| Formula | Symmetry | Case | experiment | Method | Remark | Computed smallest direct gap [eV] |
|---|---|---|---|---|---|---|
| SnSi3 | P3m1 | - | - | mBJ+SOC | - | 0.565 |
| Cs2Sn2Cl3Br3 | Pmm2 | (001) biaxial strain, ε = +1.2% | unstrained CsSnCl1.5Br1.5 (alloy, Pm-3m): band gap 2.26 eV (diffuse reflectance) | DFT-HSE06 | - | 1.474 |
| TaLiS2 | P6_3/mmc | - | - | DFT-HSE06 | - | 1.258 |
| vacancy-ordered double perovskite rubidium hexachlorostannate | - | - | optical gap 4.42 eV (powder, diffuse reflectance) | DFT-HSE06 | - | 3.847 |
| Ge2COS | Cc | -1.5% biaxial strain in the (001) plane | - | MS2 | - | 2.022 |
| WSSe | - | sheet, +1.5% uniaxial strain along a shortest lattice vector | - | DFT-r2SCAN | - | 1.880 |
| Si5Ge3 | P-43m | - | - | DFT-PBEsol | - | 0.381 |
| γ-tin nitride | - | - | band gap 1.55 eV (γ, spinel) | PBE0 | - | 2.349 |
| HZO | P2_1 | +1.6% equibiaxial strain in (100), other strain components zero | - | HSE06@PBE | - | 5.713 |
| MgZnSi2O6 | R3 | -1.2% strain applied along the [11-20] axis | - | DFT-HSE06 | - | 6.829 |
| ScH2F | P4/mmm | cell parameters taken from InH2F | - | DFT-r2SCAN | - | 2.551 |
| rutile-type silica | - | - | optical gap 8.75 eV (single crystal, 290 K, optical absorption threshold) | DFT-HSE06 | - | 7.661 |
| demicheleite-(Br) (bismuth sulfobromide) | Pnma | (100) biaxial strain, ε = -1.5% | BiSBr (Pnma): smallest direct gap 2.03 eV (film, photothermal deflection spectroscopy) | PBE+D3 | - | 1.934 |
| delafossite copper aluminum oxide | R-3m | - | - | GW (G₀W₀@PBE) | - | 3.545 |
| WMoSeTe3 | P-3m1 | - | - | DFT-r2SCAN | - | 0.966 |
| CaSnMoO6 | P312 | - | - | HSE06@PBE | - | 3.981 |
| magnesium metasilicate | C2/m | - | MgSiO3 (enstatite, Pbca): band gap 8.8 eV (300 K, normal-incidence specular reflectance) | HSE06@PBE | - | 6.587 |
| aluminum phosphide | F-43m | cell parameters taken from AlAs | unstrained AlP (F-43m): smallest direct gap 3.62 eV | GW (G₀W₀@PBE) | - | 2.966 |
| CaCd2P2 | P-3m1 | -2% biaxial strain in the (0001) plane | unstrained CaCd2P2 (P-3m1): band gap 1.58 eV (powder, photoluminescence) | HSE06@PBE | - | 1.693 |
| Y2HfTiO7 | Cm | (010) biaxial strain, ε = -2% | - | GW (G₀W₀@PBE) | - | 6.264 |
| cubic LaAlO3 | Pm-3m | +2% biaxial strain in the (001) plane | unstrained LaAlO3 (R-3c): band gap 5.6 eV (single crystal, optical measurement) | DFT-r2SCAN | - | 3.812 |
| KBeSb | P63/mmc | - | - | GW (G₀W₀@PBE) | - | 1.928 |
| gallium nitride | P6_3/mmc | - | GaN (wurtzite, P63mc): band gap 3.51 eV (2 K) | HSE06@PBE | - | 2.810 |
| GeSc2SeTe3 | Imm2 | +1.5% strain applied along the [001] axis | - | DFT-PBEsol | doubtful: the gap is so narrow that the bands may be crossed or inverted | 0.151 |